Task: estimate the HISS result for FeRuB2 [Imm2].
Answer: volume 9.3 Å³ per atom

Task: estimate the PBEsol result for PbSiO4 [P2/c].
Answer: volume 10.5 Å³ per atom

Q: What does PBEsol give for cubic spinel CdIn2O4 ((110)-plane biaxial strain: -1%)?
A: The volume is 13.7 Å³ per atom.
Experimentally, unstrained CdIn2O4 (Fd-3m) has a volume of 13.75 Å³/atom (diffraction).

Task: estimate the PET-MAD-S 1.6 (machine-learned potential) result for the Ag-Hg-Ga compound AgHg2Ga [R3m, #160].
Answer: volume 20.9 Å³ per atom

Task: estimate the PBEsol result for Ti3In5 [Pmmm].
Answer: volume 19.4 Å³ per atom

Q: What does MACE-MPA-0 (machine-learned potential) give for In2Al5P4As3 [R3m, #160]?
A: The volume is 23.3 Å³ per atom.

Q: What does r2SCAN+D3(BJ) give for WTiS2Se2 [P-6m2, #187]?
A: The volume is 19.8 Å³ per atom.

Q: What does GFN1-xTB (tight binding) give for L12 Ni3Si (uniaxial [110] strain of -1%)?
A: The volume is 12.6 Å³ per atom.

Task: estimate the HISS+SOC result for AgHg2InSeS3 [Cm, #8].
Answer: volume 25.6 Å³ per atom

Task: estimate the SCAN result for LiAgSe (lithium silver selenide) [Cmme, #67].
Answer: volume 21.4 Å³ per atom

Q: What does r2SCAN+D4 give for LiZn2AlO4 [I-42m]?
A: The volume is 10.8 Å³ per atom.

Q: What does PET-OMat-S (machine-learned potential) give for Hf3Si2 (hafnium silicide) [P4/mbm, #127] ((001)-plane biaxial strain: -0.5%)?
A: The volume is 18.0 Å³ per atom.

Q: What does rev-vdW-DF2 give for BaIn2TeSe3 [C2] (-2% biaxial strain in the (100) plane)?
A: The volume is 32.9 Å³ per atom.

Task: estimate the TM result for Ta3P5 (tantalum phosphide) [Cmcm, #63] ((010)-plane biaxial strain: -1.5%).
Answer: volume 17.4 Å³ per atom

Task: estimate the r2SCAN result for the Ca-La-Pd-Cu compound CaLaPdCu [F-43m, #216].
Answer: volume 23.2 Å³ per atom

Q: What does HISS give for TaP2 (tantalum phosphide) [P-1, #2]?
A: The volume is 15.6 Å³ per atom.

Task: estimate the PET-OMat-S (machine-learned potential) result for kesterite-type Cu2ZnGeTe4 ((110)-plane biaxial strain: +0.5%).
Answer: volume 28.2 Å³ per atom

Q: What does SevenNet-l3i5 (machine-learned potential) give for CdZnSe2 (cadmium zinc selenide) [P-4m2, #115] ((001)-plane biaxial strain: -1%)?
A: The volume is 26.5 Å³ per atom.

Task: estimate the r2SCAN+SOC result for BeZnCd4S6 (beryllium zinc cadmium sulfide) [Cm, #8].
Answer: volume 22.1 Å³ per atom

Task: estimate the r2SCAN result for TiNi4Ga [C2/m].
Answer: volume 11.7 Å³ per atom

Q: What does OFR2 give for 3C-SiC [F-43m]?
A: The volume is 10.4 Å³ per atom.
When it is measured, the volume is 10.35 Å³/atom (diffraction).

Task: estimate the PBEsol result for CaZrSb [P4/nmm].
Answer: volume 25.9 Å³ per atom

Task: estimate the r2SCAN result for HfTiRuN3 (hafnium titanium ruthenium nitride) [I4mm, #107].
Answer: volume 10.5 Å³ per atom

Task: estimate the r2SCAN50+SOC result for GeTe2 [P4_12_12, #92].
Answer: volume 34.6 Å³ per atom